{"formula": "SbAsTa2O8", "sg": "P1", "xc": "DFT-r2SCAN", "V/N [Å³ per atom]": 13}
{"formula": "magnesite (MgCO3)", "sg": "R-3c", "xc": "DFT-PBE", "V/N [Å³ per atom]": 10, "observed": "volume = 9.32 Å³/atom (diffraction)"}
{"formula": "Co2NiSi6", "sg": "P-3m1", "xc": "rev-vdW-DF2", "V/N [Å³ per atom]": 13}
{"formula": "PdCo", "sg": "P-6m2", "case": "uniaxial strain ∥ [11-20]: +2.4%", "xc": "MEAM (force field)", "V/N [Å³ per atom]": 13}
{"formula": "AlInN2", "sg": "P2/m", "case": "P2/m order with 56% unlike pairs", "xc": "PET-OMAD-S (machine-learned potential)", "V/N [Å³ per atom]": 10}
{"formula": "V2AlInO8", "sg": "P-3m1", "xc": "PBE+U", "V/N [Å³ per atom]": 13}
{"formula": "cubic STO", "sg": "Pm-3m", "xc": "MACE-MPA-0+D3(BJ) (machine-learned potential)", "V/N [Å³ per atom]": 12, "observed": "volume = 11.91 Å³/atom (diffraction)"}
{"formula": "H2O (water)", "sg": "P4_2nm", "xc": "MACE-MPA-0+D3(BJ) (machine-learned potential)", "V/N [Å³ per atom]": 7, "observed": "H2O (R-3): volume = 8.45 Å³/atom (diffraction)"}
{"formula": "AlInCu2O4", "sg": "C2/m", "xc": "DFT-PBE", "V/N [Å³ per atom]": 12}
{"formula": "α-cristobalite silica", "sg": "P4_32_12", "case": "uniaxial strain ∥ [110]: +2%", "xc": "non-SCC DFTB (tight binding)", "V/N [Å³ per atom]": 14, "observed": "unstrained SiO2 (P41212): volume = 14.35 Å³/atom (diffraction)"}
{"formula": "SnPbCs2Br6", "sg": "P4/mmm", "xc": "MACE-MPA-0 (machine-learned potential)", "V/N [Å³ per atom]": 42}
{"formula": "AlGa2As2Sb", "sg": "I-4m2", "case": "+1% biaxial strain parallel to (001)", "xc": "DFT-PBEsol", "V/N [Å³ per atom]": 25}
{"formula": "Ga2AlSb3", "sg": "P3m1", "xc": "MACE-MPA-0 (machine-learned potential)", "V/N [Å³ per atom]": 30}
{"formula": "TiNb2Hf2C5", "sg": "I4mm", "case": "at 2 GPa", "xc": "SCAN", "V/N [Å³ per atom]": 11}
{"formula": "MgZnO2", "sg": "P3m1", "case": "-1% biaxial strain in the (0001) plane", "xc": "PBE+D3", "V/N [Å³ per atom]": 12}
{"formula": "NaHNb2O6", "sg": "R3", "xc": "DFT (LDA)", "V/N [Å³ per atom]": 11}